First-principles data

HSE gives luzonite-type In0.25Ga0.75N a computed direct band gap of 2.14 eV. In the lab, In0.25Ga0.75N (alloy, wurtzite, P63mc) shows a band gap of 2.71 eV (film, spectroscopic ellipsometry).
r2SCAN+rVV10 predicts that cobalt monoboride (space group F-43m) has a net spin moment of 0.00 μB per atom.
Meep, on r2SCAN with the gap of HSE06 gives LiIn3AlSnSb3 (space group Cm) a WGP ER (λ = 365 nm) of 52.5 dB and a transmittance of the wire-grid polariser at a wavelength of 365 nm of 59 %.
r2SCAN+rVV10 gives ordered Sb2Se2.25S0.75 (space group P-1) a net spin moment of 0.00 μB per atom.
rev-vdW-DF2 predicts that CAsOF7 (space group Cm) has a net spin moment of 0.00 μB per atom.
HSE predicts that ordered Cd0.5Zn0.5Te (space group I-42d) has a computed band gap of 1.88 eV.
r2SCAN+rVV10 gives the (102) facet of CdIn2SiAs4 (space group I-42m) an ionization potential of 5.20 eV.
r²SCAN predicts that YbRu2Ir2Sb12 (space group C2/m) has a mean atomic volume of 24.0 A^3/atom.
r²SCAN gives rock-salt lutetium monotelluride a net spin moment of 0.00 μB per atom.
r²SCAN gives BaAg3 (space group Pmma) an energy width of the hyperbolic regime of 0.00 eV, a metric chroma (C*) of 3, a CIELAB L* of 84, a color coordinate a* of -1, a b* color value (+ yellow, − blue) of 2 and a smallest principal value of ħω_p of 3.19 eV.
r2SCAN+rVV10 gives Be3GeP2Te2 (space group P-4m2) a mean atomic volume of 19.7 A^3/atom.
Boltzmann equation in PET-MAD, on a structure that the potential relaxed and DFT didn't predicts that MgAl2GeAs4 (space group I-42m) (temperature: 300) has an average κ_L at room temperature (MLIP, BTE) of 28.49 W m-1 K-1, a highest principal lattice thermal conductivity at room temperature from the Peierls–Boltzmann equation with a machine-learned force field of 28.97 W m-1 K-1, a MLIP-BTE phonon thermal conductivity at room temperature, minimised over all directions of 27.53 W m-1 K-1, a ratio of κ_L along the most conductive direction to that along the least conductive at room temperature (Boltzmann transport, ML interatomic potential) of 1.05, a κ_L,avg (300 K, isotopically pure, BTE, MLIP) of 29.03 W m-1 K-1 and an average phonon linewidth-to-frequency ratio at room temperature from the Boltzmann transport equation with a machine-learned interatomic potential of 0.44 %.